{"compound": "VAsF", "space_group": "Cmmm, #65", "method": "HSE03", "net magnetic moment [μB per atom]": 0.00}
{"compound": "palladium nickel silicide PdNiSi", "space_group": "F-43m, #216", "method": "PBEsol", "volume [Å³ per atom]": 14.1}
{"compound": "GeSb2Se2Te2", "space_group": "I-4m2, #119", "method": "LDA", "volume [Å³ per atom]": 27.1}
{"compound": "L10 TiGa", "space_group": "P4/mmm, #123", "system": "ε_biax = +1.2% in the (001) plane", "method": "r2SCAN", "density of states within about 0.2 eV of the Fermi level [states/eV per atom]": 0.644, "mean Fermi velocity [10⁵ m/s]": 4.635, "energy relative to the unstrained cell [meV/atom]": 2.324, "mean in-plane stress, positive in tension [GPa]": 2.262}
{"compound": "CuO", "space_group": "P42/mmc", "system": "+1% biaxial strain in the (001) plane", "method": "LDA", "volume [Å³ per atom]": 10.6, "measured": "unstrained CuO (C2/c): volume 10.13 Å³/atom (diffraction)"}
{"compound": "Pt2Ni2GeSi3", "space_group": "P4mm, #99", "system": "ε_biax = +2% in the (001) plane", "method": "PET-OMat-S (machine-learned potential)", "volume [Å³ per atom]": 14.2}
{"compound": "rock-salt HfC", "space_group": "Fm-3m", "system": "+0.5% biaxial strain in the (110) plane", "method": "MS2", "density of states within about 0.2 eV of the Fermi level [states/eV per atom]": 0.133}
{"compound": "ordered AlSe0.5S0.5", "space_group": "P-6m2, #187", "system": "ε_biax = +0.75% in the (0001) plane", "method": "MACE-MPA-0+D3(BJ) (machine-learned potential)", "energy relative to the unstrained cell [meV/atom]": 0.973, "mean in-plane stress, positive in tension [GPa]": 0.890}